Calculated properties

According to r2SCAN, a neutral scandium vacancy (site 1 of 3) in InSc3Y2N6 [Pm, monoclinic] (supercell of 24 atoms) (remark: doubtful: the moment doesn't fit the electron count, so bands are partly filled on this k-mesh) has a calculated max. energy gap near E_F of 1.007 eV and a calculated energy gap between occupied and unoccupied states of 0.000 eV. At the HSE06 level, Zn substituting for Ga in InGaWO6 [P-421m] (1 in 4) shows a calculated max. energy gap near E_F of 2.942 eV and a calculated energy gap between occupied and unoccupied states of 0.000 eV. According to HSE06, Sb substituting for Zn (site 2 of 5) in 15R-ZnS [R3m] (5% Sb) (remark: doubtful: the run may have ended in a false, metastable or unconverged electronic or spin state) has a calculated max. energy gap near E_F of 1.553 eV and a calculated energy gap between occupied and unoccupied states of 0.000 eV. Experimentally, undoped ZnS (β, F-43m) has a band gap of 3.54 eV (300 K). According to DD-RSH-CAM, orthorhombic MgSiN2 [Pna21] has a calculated max. energy gap near E_F of 6.491 eV and a calculated energy gap between occupied and unoccupied states of 6.491 eV. When it is measured, the band gap is 5.6 eV (wurtzite-type superstructure, orthorhombic, powder, X-ray absorption and emission spectroscopy). At the LDA level, magnesium-site indium in Sn2BeMgP4 [I-4, tetragonal] (on 1 of 4 sublattice sites) shows a calculated max. energy gap near E_F of 0.910 eV and a calculated energy gap between occupied and unoccupied states of 0.000 eV. At the rVV10 level, oxygen-site hydrogen in hexagonal HgO (3.7% H-doped) shows a calculated max. energy gap near E_F of 1.063 eV and a calculated energy gap between occupied and unoccupied states of 0.000 eV. Measurements on undoped HgO (Pnma) find a band gap of 2.19 eV (powder, photoconductivity). According to MS0, mercury-site aluminum in ordered Cd0.75Hg0.25S [P-43m, cubic] (on 1 of 4 sublattice sites) has a calculated max. energy gap near E_F of 1.174 eV and a calculated energy gap between occupied and unoccupied states of 0.000 eV. According to TM, a neutral Ge-on-Pb antisite in Ag2PbGeS4 [Ama2] (32-atom cell) has a calculated max. energy gap near E_F of 1.440 eV and a calculated energy gap between occupied and unoccupied states of 1.440 eV. As measured, undoped Ag2PbGeS4 (orthorhombic, Ama2) has a band gap of 1.68 eV. According to HSE06, stannite-type ZnCu2GeS4 has a calculated max. energy gap near E_F of 1.695 eV and a calculated energy gap between occupied and unoccupied states of 1.695 eV. Measurements on it find a band gap of 2.25 eV (stannite, 300 K, direct). At the HSE06+D3(BJ) level, W2SSeTe2 [P3m1] shows a calculated max. energy gap near E_F of 0.731 eV and a calculated energy gap between occupied and unoccupied states of 0.731 eV. At the HSE06 level, potassium-site silver in GaLiK2F6 [Fm-3m, cubic] (on 1 of 6 sublattice sites) shows a calculated max. energy gap near E_F of 6.022 eV and a calculated energy gap between occupied and unoccupied states of 6.022 eV. At the HSE06 level, vanadium-site titanium in a sheet of CdV2Br6 (on 1 of 10 sublattice sites) shows a calculated max. energy gap near E_F of 2.589 eV, a calculated energy gap between occupied and unoccupied states of 2.589 eV, a net spin magnetization integrated over the cell of 29 μ_B and a maximum local spin moment of 2.736 μ_B. According to HSE06, potassium-site sodium in SnZnKCs [Amm2, orthorhombic] (on 1 of 8 sublattice sites) has a calculated max. energy gap near E_F of 0.721 eV and a calculated energy gap between occupied and unoccupied states of 0.721 eV. According to HSE06, a neutral rubidium-on-lanthanum antisite defect in BiLaRb2Se4 [P2/m, monoclinic] (supercell of 32 atoms) has a calculated max. energy gap near E_F of 1.971 eV, a calculated energy gap between occupied and unoccupied states of 0.000 eV and a maximum local spin moment of 0.125 μ_B. According to HSE06, copper-site cadmium in chalcopyrite InCuS2 (10% Cd-doped) has a calculated max. energy gap near E_F of 1.105 eV and a calculated energy gap between occupied and unoccupied states of 0.000 eV. Experimentally, undoped InCuS2 (chalcopyrite, I-42d) has a band gap of 1.53 eV (300 K). At the HSE06 level, nitrogen-site germanium in Ca2LiNSe [P4/mmm, tetragonal] (on 1 of 8 sublattice sites) shows a calculated max. energy gap near E_F of 0.547 eV, a calculated energy gap between occupied and unoccupied states of 0.000 eV, a net spin magnetization integrated over the cell of 1 μ_B and a maximum local spin moment of 0.263 μ_B. At the r2SCAN level, lead-site bismuth (next to 6 Te) in ordered PbS0.2Te0.8 [C2/m, monoclinic] (on 1 of 15 sublattice sites) (remark: doubtful: the cells may differ in a second way, such as a distortion that only some of them made, so their differences needn't come from the stated change) shows a calculated max. energy gap near E_F of 0.896 eV. According to HSE06, a neutral scandium vacancy in BiSc2LaO6 [Pmm2, orthorhombic] (supercell of 30 atoms) has a calculated max. energy gap near E_F of 2.870 eV, a calculated energy gap between occupied and unoccupied states of 2.870 eV, a net spin magnetization integrated over the cell of 1 μ_B and a maximum local spin moment of 0.597 μ_B. At the DD-r²SCANH level, a neutral arsenic self-interstitial in SrSbAsO6 [P312, trigonal] (supercell of 27 atoms) shows a calculated max. energy gap near E_F of 3.117 eV, a calculated energy gap between occupied and unoccupied states of 3.117 eV, a net spin magnetization integrated over the cell of 1 μ_B and a maximum local spin moment of 0.157 μ_B. According to HSE06+D3(BJ), bismuth-site lead (next to 6 Te) in Bi2Sb4Se3Te6 [P3m1, trigonal] (on 1 of 6 sublattice sites) has a calculated max. energy gap near E_F of 0.330 eV and a calculated energy gap between occupied and unoccupied states of 0.000 eV. According to HSE06, tin-site antimony in Sn2Mg2GeO8 [C2/m, monoclinic] (on 1 of 4 sublattice sites) has a calculated max. energy gap near E_F of 3.129 eV and a calculated energy gap between occupied and unoccupied states of 0.000 eV. According to DD-r²SCANH, a neutral O vacancy (next to 1 In and 3 Rh) in LiInRh4O8 [F-43m] (28-atom cell) has a calculated max. energy gap near E_F of 2.055 eV and a calculated energy gap between occupied and unoccupied states of 2.055 eV. According to r2SCAN, a neutral arsenic vacancy (site 3 of 5) in Ga5In2P2As5 [Imm2, orthorhombic] (supercell of 28 atoms) has a calculated max. energy gap near E_F of 0.250 eV and a calculated energy gap between occupied and unoccupied states of 0.000 eV. According to r²SCAN50, a neutral ruthenium self-interstitial in RuZrI6 [P31m, trigonal] (supercell of 24 atoms) has a calculated max. energy gap near E_F of 4.043 eV and a calculated energy gap between occupied and unoccupied states of 4.043 eV. According to HSE06, ZnHgCd2Te4 [R3m, rhombohedral] has a calculated max. energy gap near E_F of 1.033 eV and a calculated energy gap between occupied and unoccupied states of 1.033 eV. At the DD-r²SCANH level, germanium-site tin (site 2 of 2) in ZnBeGe2N4 [I-4, tetragonal] (on 1 of 10 sublattice sites) shows a calculated max. energy gap near E_F of 4.090 eV and a calculated energy gap between occupied and unoccupied states of 4.090 eV. At the r²SCAN+D3(BJ)-ATM level, Ga4CdO7 [C2/c, monoclinic] shows a calculated max. energy gap near E_F of 2.675 eV and a calculated energy gap between occupied and unoccupied states of 2.675 eV. At the PBE0 level, gallium-site titanium (site 1 of 2) in Ga4SrO7 [C2/c, monoclinic] (on 1 of 8 sublattice sites) shows a calculated max. energy gap near E_F of 3.283 eV, a calculated energy gap between occupied and unoccupied states of 2.190 eV, a net spin magnetization integrated over the cell of 1 μ_B and a maximum local spin moment of 0.695 μ_B. According to PBEsol, scheelite-type ZrSiO4 has a calculated max. energy gap near E_F of 4.243 eV and a calculated energy gap between occupied and unoccupied states of 4.243 eV. As measured, ZrSiO4 (I41/amd) has a band gap of 7.1 eV (estimate from synchrotron-excited luminescence spectra). According to HSE06, vanadium-site niobium in V2Ag2MgBaO8 [P-3, trigonal] (on 1 of 6 sublattice sites) has a calculated max. energy gap near E_F of 4.266 eV and a calculated energy gap between occupied and unoccupied states of 4.266 eV. According to HSE06, Te substituting for S (site 1 of 3) in a sheet of Pt2S3Se (16.7% Te) has a calculated max. energy gap near E_F of 1.959 eV and a calculated energy gap between occupied and unoccupied states of 1.959 eV. At the revM11 level, 21R-SiC [R3m] (remark: doubtful: the result may have an error that comes from the set-up or the analysis) shows a calculated max. energy gap near E_F of 11.95 eV and a calculated energy gap between occupied and unoccupied states of 11.95 eV. As measured, it has a band gap of 2.86 eV (21R, exciton energy gap, at 4.2 or 6 K).